Simulation summary

| Compound | Space group | Case | Theory | Remark | Result | experimental value |
|---|---|---|---|---|---|---|
| Si2H2Cl4 | P21/c | at 3 GPa | MVS | - | theoretical smallest valence-to-conduction band gap at the same k-point 5.302 eV | - |
| Hg2SSe4Zn3 | R3m | - | r2SCANh | - | theoretical smallest valence-to-conduction band gap at the same k-point 0.828 eV | - |
| AuH2NaS2 | Pm | on the lattice of NaAgH2S2 | PBE0 | - | theoretical smallest valence-to-conduction band gap at the same k-point 2.678 eV | - |
| Ga2In4Se3Te3 | P3m1 | - | mBEEF | - | theoretical smallest valence-to-conduction band gap at the same k-point 0.788 eV | - |
| ScGa2AlN4 (scandium gallium aluminum nitride) | Pm | +4.5% shear strain between [100] and [010] | LDA | - | theoretical smallest valence-to-conduction band gap at the same k-point 2.745 eV | - |
| La4O4S3Se | Cm | at 6 GPa | r²SCAN | - | theoretical smallest valence-to-conduction band gap at the same k-point 2.199 eV | - |
| YAuOS | Cmme | -1% biaxial strain in the (001) plane | evGW@r2SCAN | - | theoretical smallest valence-to-conduction band gap at the same k-point 0.890 eV | - |
| In3Ga2AlP6 (indium gallium aluminum phosphide) | Pm | at 1.5 GPa | GLLB-SC | - | theoretical smallest valence-to-conduction band gap at the same k-point 2.198 eV | - |
| ordered Mg0.5Hg0.5S | P3m1 | - | HSE | - | theoretical smallest valence-to-conduction band gap at the same k-point 1.726 eV; directionally averaged hole effective mass (harmonic mean) 0.409 m_e | - |
| AsBa4O8Y | Cmmm | - | DD-r2SCANH | - | theoretical smallest valence-to-conduction band gap at the same k-point 5.754 eV | - |
| zinc metasilicate | Pnma | - | N12-SX | - | theoretical smallest valence-to-conduction band gap at the same k-point 6.074 eV; optical transition energy (median) 14.44 eV | - |
| In2O3 | C2/m | - | GGA-PBEsol | - | theoretical smallest valence-to-conduction band gap at the same k-point 0.656 eV | In2O3 (Ia-3): band gap 2.6 eV |
| MgCdTe2 | Amm2 | +1% uniaxial strain along [010] | revM11 | - | theoretical smallest valence-to-conduction band gap at the same k-point 6.269 eV; optical transition energy (median) 9.756 eV | - |
| Ba2CuInO3S | P4/nmm | +1.5% shear strain between [110] and [001] | GGA-PBEsol | doubtful: the cells may differ in a second way, such as a distortion that only some of them made, so their differences needn't come from the stated change | theoretical smallest valence-to-conduction band gap at the same k-point 0.539 eV | - |
| C4H9N5 | C2/c | -1.5% biaxial strain in the (001) plane | B3PW91 | - | theoretical smallest valence-to-conduction band gap at the same k-point 7.279 eV | - |
| GeH12SiSr2 | R-3m | -1.2% biaxial strain in the (0001) plane | HSE | - | theoretical smallest valence-to-conduction band gap at the same k-point 3.397 eV; directionally averaged hole effective mass (harmonic mean) 0.739 m_e; strain energy 1.023 meV per atom; mean biaxial stress (tension positive) -1.174 GPa | - |
| BrCl5Cs2Ge | I4mm | +3% uniaxial strain along [001], other dimensions held | LDA | - | theoretical smallest valence-to-conduction band gap at the same k-point 1.957 eV | - |
| PtS3Se3Sn2 | P3m1 | -1% uniaxial strain along [1-100] | HSE06+D3 | - | theoretical smallest valence-to-conduction band gap at the same k-point 1.948 eV; strain energy 0.960 meV per atom; uniaxial stress σ (positive in tension) -1.298 GPa | - |
| paratellurite (tellurium dioxide) | - | - | HSE12 | - | theoretical smallest valence-to-conduction band gap at the same k-point 4.555 eV; optical transition energy (median) 7.818 eV | smallest direct gap 3.79 eV (alpha-TeO2 (paratellurite), powder, diffuse reflectance spectroscopy) |
| SSb4Se3Te2 | R3m | -2% biaxial strain in the (0001) plane | HSE06+D3 | - | theoretical smallest valence-to-conduction band gap at the same k-point 0.726 eV; directionally averaged hole effective mass (harmonic mean) 3.305 m_e; strain energy 7.068 meV per atom; mean biaxial stress (tension positive) -2.021 GPa | - |
| La3Y2LuO9 (lanthanum yttrium lutetium oxide) | P3m1 | -2.25% biaxial strain in the (10-10) plane, other dimensions held | HSE | - | theoretical smallest valence-to-conduction band gap at the same k-point 5.057 eV | - |
| B2 strontium selenide | - | - | LDA+SOC | - | theoretical smallest valence-to-conduction band gap at the same k-point 1.165 eV | SrSe (NaCl structure, Fm-3m): smallest direct gap 4.47 eV (2 K, at X) |
| HgKN3O6 | R3 | - | HSE | - | theoretical smallest valence-to-conduction band gap at the same k-point 3.811 eV | - |
| CI2Y2 | P-3m1 | - | HSE06+D3(BJ) | - | theoretical smallest valence-to-conduction band gap at the same k-point 1.566 eV | - |
| Li2ZnSi (lithium zinc silicide) | F-43m | - | CAM-B3LYP | - | theoretical smallest valence-to-conduction band gap at the same k-point 4.005 eV | - |
| CaAgBi | P63mc | - | r2SCANh | - | theoretical smallest valence-to-conduction band gap at the same k-point 0.400 eV | - |
| tin monotelluride | Pnma | - | HSE | - | theoretical smallest valence-to-conduction band gap at the same k-point 0.981 eV | SnTe (NaCl type, Fm-3m): band gap 0.3 eV |
| tin monophosphide | Cmc2_1 | - | HSE12s | - | theoretical smallest valence-to-conduction band gap at the same k-point 1.280 eV | - |
| SrBi2S4 (strontium bismuth sulfide) | R-3m | - | r2SCAN+D3(BJ) | - | theoretical smallest valence-to-conduction band gap at the same k-point 1.419 eV | - |
| Ca2Bi2O7 | C2/m | - | HSE | - | theoretical smallest valence-to-conduction band gap at the same k-point 2.630 eV; optical transition energy (median) 7.938 eV | - |
| KPF6 | R-3 | +1.8% shear strain between [0001] and [11-20] | GW (G0W0 from r2SCAN) | doubtful: the cell may not be fully relaxed | theoretical smallest valence-to-conduction band gap at the same k-point 12.70 eV | - |
| C6H16O14 | P-1 | at 8 GPa | DSH | - | theoretical smallest valence-to-conduction band gap at the same k-point 9.942 eV | - |